Calculated properties

K3CO3F (R-3c, no. 167), +1% isotropic strain within the (10-10) plane by DFT-PBE => volume per atom 17.2 Å^3/atom [measured: unstrained K3CO3F (R-3c): volume = 16.27 Å³/atom (diffraction)]
BaTiO3 (Amm2), -2.4% biaxial strain in the (001) plane, other dimensions held by GW (G₀W₀@PBE) => theoretical bandgap 3.45 eV [measured: unstrained BaTiO3 (P4mm): band gap = 3.1 eV (bulk)]
WReO6 (P4/mmm, no. 123), +3% isotropic strain within the (110) plane by DFT-PBE => unit-cell parameter a 3.829 Å, length of lattice vector c 7.860 Å, crystal density 6.726 g/cm3, mean NN distance 1.921 Å, shortest bond length from W to its first coordination sphere 1.914 Å, longest W–X distance (X = first-shell neighbor) 1.991 Å
ordered AlP0.5As0.5 (P3m1, no. 156) by DFT-r2SCAN (remark: without LO-TO splitting) => maximum zone-center phonon frequency (no LO-TO splitting) 468 cm-1